{"formula": "WZrSe4", "sg": "P3m1", "xc": "GFN1-xTB (tight binding)", "remark": "doubtful: it relaxed to a cell whose proportions differ from the given one's by over 8%", "mean atomic volume [Å3/atom]": 21.6}
{"formula": "TiTa2NbAl8", "sg": "Imm2", "xc": "PBE", "N(E) within ~0.4 eV of EF [states/eV per atom]": 0.452}
{"formula": "WMoAgAl5", "sg": "P4/mmm", "xc": "revPBE", "N(E) within ~0.2 eV of EF [states/eV per atom]": 0.179}
{"formula": "Ge3Si3N8", "sg": "Imm2", "case": "+2.25% biaxial strain in the (100) plane", "xc": "PBE", "hole effective mass mh* harmonically averaged over directions [mₑ]": 0.783, "strain energy [meV atom⁻¹]": 17.18, "avg. in-plane stress (+ = tension) [GPa]": 12.76}
{"formula": "alpha-Ga4GeO8", "sg": "C2/m", "case": "-1% biaxial strain in the (010) plane", "xc": "GFN1-xTB (tight binding)", "mean atomic volume [Å3/atom]": 11.4, "observed": "unstrained Ga4GeO8 (C2/m): volume 10.84 Å³/atom (diffraction)"}
{"formula": "YSi2TaO8", "sg": "I-4m2", "xc": "MACE-MPA-0 (machine-learned potential)", "enthalpy of formation [eV/atom]": -3.11}
{"formula": "Pb2OF5", "sg": "C2/m", "xc": "PBEsol", "enthalpy of formation [eV/atom]": -1.83}
{"formula": "GeBi2Se2Te2", "sg": "R3m", "xc": "rev-vdW-DF2", "density [g/cm3]": 7.168, "average nearest-neighbor distance [Å]": 2.925, "a [Å]": 4.236, "cell length c [Å]": 40.41, "mean distance d_avg of the 6 nearest atoms from the Bi site [Å]": 3.070}
{"formula": "Fe5Co4Pt2Ni3", "sg": "P4mm", "xc": "EAM (force field)", "remark": "without LO-TO splitting", "highest optical phonon frequency at Γ [cm-1]": 291}
{"formula": "Li2AgCl3", "sg": "Immm", "case": "+2.4% biaxial strain in the (100) plane, other dimensions held", "xc": "r²SCAN+D3(BJ)", "remark": "doubtful", "hole effective mass mh* harmonically averaged over directions [mₑ]": 1.361}
{"formula": "Zr2NiCo3", "sg": "R-3m", "xc": "MACE-MPA-0 (machine-learned potential)", "lowest optical-branch frequency at the BZ center (negative for an imaginary mode) [cm-1]": 97.04}
{"formula": "B20 CoSi", "sg": "P213", "case": "+1% biaxial strain in the (001) plane", "xc": "PET-OMat-S (machine-learned potential)", "remark": "without LO-TO splitting", "highest optical phonon frequency at Γ [cm-1]": 422, "observed": "unstrained CoSi (P213): highest zone-centre phonon 420 cm⁻¹ (single crystal, infrared reflectivity)"}
{"formula": "Ga3ScO6", "sg": "Cm", "case": "-3.6% biaxial strain in the (001) plane", "xc": "PBE", "calculated lowest direct bandgap [eV]": 2.794}
{"formula": "TlGaSeTe", "sg": "P-6m2", "xc": "LDA", "remark": "without LO-TO splitting", "highest optical phonon frequency at Γ [cm-1]": 284}
{"formula": "Ni2Cu5", "sg": "C2/m", "xc": "PBEsol", "mean atomic volume [Å3/atom]": 11.0}
{"formula": "InGaSSe", "sg": "R3m", "case": "+3% uniaxial strain along [11-20], other dimensions held", "xc": "r²SCAN+D3(BJ)", "average nearest-neighbor distance [Å]": 2.496, "shortest Ga–neighbor distance in the first coordination shell [Å]": 2.476, "distance from gallium to the furthest atom in its first coordination sphere [Å]": 2.621}
{"formula": "HfPtS2Se2", "sg": "Imm2", "xc": "MACE-MPA-0 (machine-learned potential)", "remark": "without LO-TO splitting", "highest optical phonon frequency at Γ [cm-1]": 327}
{"formula": "HfZr", "sg": "P-6m2", "case": "+3% biaxial strain in the (0001) plane", "xc": "PBE", "N(E) within ~0.2 eV of EF [states/eV per atom]": 0.888, "average Fermi velocity [10⁵ m/s]": 3.300, "strain energy [meV atom⁻¹]": 22.30, "avg. in-plane stress (+ = tension) [GPa]": 4.941}
{"formula": "ZrSe2", "sg": "P-3m1", "case": "+1% uniaxial strain along [1-100]", "xc": "GFN1-xTB (tight binding)", "remark": "doubtful: it relaxed to a cell whose proportions differ from the given one's by over 8%; without LO-TO splitting", "highest optical phonon frequency at Γ [cm-1]": 185}
{"formula": "SiPdGe", "sg": "P31m", "xc": "PET-OMAD-S (machine-learned potential)", "enthalpy of formation [eV/atom]": -0.20}
{"formula": "Ta3VO8", "sg": "P2/m", "xc": "LDA", "net magnetic moment μ [Bohr magnetons per atom]": 0.21}
{"formula": "CoCd2", "sg": "Fddd", "xc": "PW91", "net magnetic moment μ [Bohr magnetons per atom]": 0.35}
{"formula": "TiSi", "sg": "Cmmm", "xc": "PBEsol", "a [Å]": 3.625, "length of lattice vector b [Å]": 4.116, "cell length c [Å]": 3.794, "density [g/cm3]": 4.456, "average nearest-neighbor distance [Å]": 2.624, "observed": "TiSi (Pnma): density 4.21 g/cm³ (X-ray)"}
{"formula": "Cd2SSe", "sg": "P3m1", "xc": "PBEsol", "a [Å]": 4.216, "cell length c [Å]": 6.883, "density [g/cm3]": 5.265, "average nearest-neighbor distance [Å]": 2.555, "shortest S–neighbor distance in the first coordination shell [Å]": 2.527, "distance from sulfur to the furthest atom in its first coordination sphere [Å]": 2.551}
{"formula": "rock-salt MnTe", "xc": "PBEsol", "remark": "not the ground state", "mean atomic volume [Å3/atom]": 22.0, "observed": "volume 26.73 Å³/atom (diffraction)"}
{"formula": "Sc2CN", "sg": "R-3m", "xc": "PET-OMat-S (machine-learned potential)", "Voigt–Reuss–Hill shear modulus [GPa]": 78.86, "Young's modulus E in the Hill approximation [GPa]": 206.1, "single-crystal elastic constant C11 [GPa]": 265.9, "single-crystal elastic constant C12 [GPa]": 152.4, "single-crystal elastic constant C13 [GPa]": 105.0, "single-crystal elastic constant C33 [GPa]": 344.1}
{"formula": "Mn3Ru3In2C2", "sg": "Pmmm", "xc": "MACE-MPA-0 (machine-learned potential)", "remark": "not the ground state", "lowest optical-branch frequency at the BZ center (negative for an imaginary mode) [cm-1]": 78.60}
{"formula": "Ge11Si", "sg": "Cm", "case": "+1% biaxial strain in the (010) plane", "xc": "PBE", "calculated band gap Eg [eV]": 0.00}
{"formula": "CdZnV2O7", "sg": "C2", "xc": "LDA", "mean atomic volume [Å3/atom]": 12.3}
{"formula": "ZrC", "sg": "P63/mmc", "xc": "optB86b-vdW", "calculated band gap Eg [eV]": 0.00}
{"formula": "rock-salt TiN", "sg": "Fm-3m", "xc": "PW91", "remark": "without LO-TO splitting", "highest optical phonon frequency at Γ [cm-1]": 506}
{"formula": "Na2Mn2AsSb", "sg": "P4mm", "case": "-0.75% biaxial strain in the (001) plane", "xc": "PBEsol", "calculated band gap Eg [eV]": 0.15}